rSCAN predicts that BST50 in Fm-3m (remark: doubtful: the cells may differ in a second way, such as a distortion that only some of them made, so their differences needn't come from the stated change) has a calculated band gap of 2.22 eV. Measurements on Ba0.5Sr0.5TiO3 (alloy, Pm-3m) find an optical gap of 3.2 eV (film, spin-coated at 8000 rpm on Si(100), annealed 850 C, reflectance Tauc plot).

HSE06@PBE predicts that InGaAlP3 in Imm2 has a calculated band gap of 2.10 eV.

PBEsol predicts that Mg5ZnO6 in C2/m (-2.4% equibiaxial strain in (001)) has a calculated band gap of 3.81 eV.

GW (G₀W₀@PBE) gives Ca2ZrTiO6 in Fm-3m a calculated band gap of 4.09 eV.

r2SCANh gives rubidium cadmium bromide in Pm-3m a calculated band gap of 2.15 eV.

PBEsol gives WMoCo6 in P-6m2 (-0.5% equibiaxial strain in (0001)) a calculated band gap of 0.00 eV.

PBE0@PBE predicts that silica in I41/amd has a calculated band gap of 8.60 eV. In experiments on SiO2 (amorphous, fused silica), the band gap is 8.9 eV.

PBEsol gives Al4NPAs2 in Cm (-1.5% equibiaxial strain in (001)) (remark: doubtful: the gap is so narrow that the bands may be crossed or inverted) a calculated band gap of 0.11 eV.

HSE06 predicts that Ge3Hf3N8 in Cc has a calculated band gap of 3.52 eV.

HSE06@PBE gives boron nitride in P-6m2 (uniaxially strained by +1% along [11-20], zero transverse strain) a calculated band gap of 5.63 eV. Measurements on unstrained BN (P-6m2) find an optical gap of 6.04 eV (deep-UV cryogenic micro-photoluminescence of the exciton).

mBJ predicts that Na2CoAlO4 in C2/m has a calculated band gap of 4.21 eV.

HSE06@PBE predicts that CsGe3P3 in Pmc21 has a calculated band gap of 1.30 eV.